First-principles data

trigonal Al2LuYO6 in P-3m1
functional: HSE06@PBE
computed smallest direct gap: 5.939 eV

monoclinic CdSbS2Br in C2/m, ε_[100] = -1.5%, uniaxial
functional: GGA-PBEsol
computed smallest direct gap: 1.562 eV

hexagonal Ni6Fe3SrAs5 in P6_3/mmc
functional: GGA-PBE
energy of formation: -0.3 eV per atom

Ir3Al in Pm-3m
functional: r²SCAN
density of states within about 0.2 eV of the Fermi level: 0.992 states/eV per atom
mean Fermi velocity: 3.460 10⁵ m/s

trigonal ordered Mg0.5Zn0.5O in P3m1, ε_[0001] = -2%, uniaxial
functional: GGA-PBEsol
mean transverse strain: 0.657 %

2H-WSe2, +2% equibiaxial strain in (0001), other strain components zero
functional: PBE+D3(BJ)
lowest optical phonon at the zone centre (negative if imaginary): 24.01 cm⁻¹

orthorhombic ordered Hf0.5Zr0.5GeO4 in Pmmm, ε_biax = +2% in the (001) plane
functional: r²SCAN
computed smallest direct gap: 1.126 eV

monoclinic Mn3Lu2Sb3O14 in C2/m
functional: PBE+U
energy of formation: -2.5 eV per atom

Pt4GeV in P-6m2, -2.4% biaxial strain in the (0001) plane
functional: GGA-PBEsol
density of states within about 0.2 eV of the Fermi level: 0.942 states/eV per atom
spin polarisation near the Fermi level: 36.63 %
largest spin moment on one atom: 0.907 μB
energy relative to the unstrained cell: 23.90 meV/atom
mean in-plane stress, positive in tension: -10.73 GPa

diamond (C), +4.5% strain along the [001] axis, no transverse cell relaxation
functional: GGA-PBEsol
remark: without LO-TO splitting
top optical phonon: 1257 cm⁻¹
experimental value: unstrained C (diamond, Fd-3m): highest zone-centre phonon 1332 cm⁻¹ (single crystal, T2g, Raman)

monoclinic Sb2O5 in P2_1/c
functional: r²SCAN
remark: doubtful
volume: 11 Å³ per atom
experimental value: Sb2O5 (C2/c): volume 11.37 Å³/atom (diffraction)

tetragonal ordered CuGa0.5Al0.5Se2 in I-4, ε_[001] = -1%, uniaxial
functional: GGA-PBE
hole mass (harmonic mean over directions): 0.187 m_e

CaCu5-type Co5La
functional: GGA-PBEsol
spin polarisation near the Fermi level: -80.05 %
largest spin moment on one atom: 1.526 μB
experimental value: ordered moment 1.6 μB (for Co, 293 K, time-of-flight neutron powder diffraction)

rock-salt AgBr
functional: GGA-PBE
computed smallest direct gap: 2.532 eV
experimental value: AgBr (phase not stated): smallest direct gap 4.44 eV (4.2 K, exciton peak plus binding energy, optical absorption)

Bi2ZrWO8 in C2, -1.2% biaxial strain in the (010) plane
functional: MACE-MPA-0 (machine-learned potential)
energy relative to the unstrained cell: 3.058 meV/atom
mean in-plane stress, positive in tension: -2.957 GPa

FeSi-type CoSi
functional: GFN1-xTB (tight binding)
volume: 11 Å³ per atom